* CuS2 (Cmcm), at 20 GPa: r2SCAN+rVV10 atomic volume 13 Å³/atom; vs measured: CuS2 (P21) at ambient pressure: volume 15.50 Å³/atom (293 K, diffraction)